## bismuth orthoniobate (BiNbO$_4$) [#36], +0.75% biaxial strain in the (001) plane
GGA-PBEsol results
calculated lowest direct bandgap: 2.747 eV
experiment: unstrained BiNbO4 (P-1): band gap 3.36 eV (powder, diffuse reflectance)

## MnCoAl$_2$ [#123]
r²SCAN results
net spin moment: 0.9 μB/atom

## Fe$_5$Co [#10]
r²SCAN results
net spin moment: 2.4 μB/atom

## Sc$_2$Ir [#140]
r²SCAN results
formation energy from the elements: -0.9 eV atom⁻¹

## cubic perovskite SrTaO$_3$ [#221], +4.5% biaxial strain in the (110) plane, other dimensions held
PET-MAD-S 1.6 (machine-learned potential) results
total energy per atom referenced to zero strain: 60.86 meV/atom
average in-plane stress (σ$_{xx}$ + σ$_{yy}$)/2 (tensile > 0): 14.92 GPa

## Mn$_2$Au$_5$Si [#55]
MS0 results
remark: doubtful: it includes the strain energy of another functional's geometry
formation energy from the elements: -0.1 eV atom⁻¹

## LuHI2 [P63/mmc]
r²SCAN+D3(BJ) results
cell volume per atom: 25 Å3/atom

## La3VSb5 [P63/mcm]
GGA-PBEsol results
D$_{calc}$: 7.542 g/cm^3
⟨d$_{NN}$⟩: 2.977 Å
lattice parameter a: 9.341 Å
lattice parameter c: 6.273 Å
avg. NN distance at the V site (8 neighbors): 2.865 Å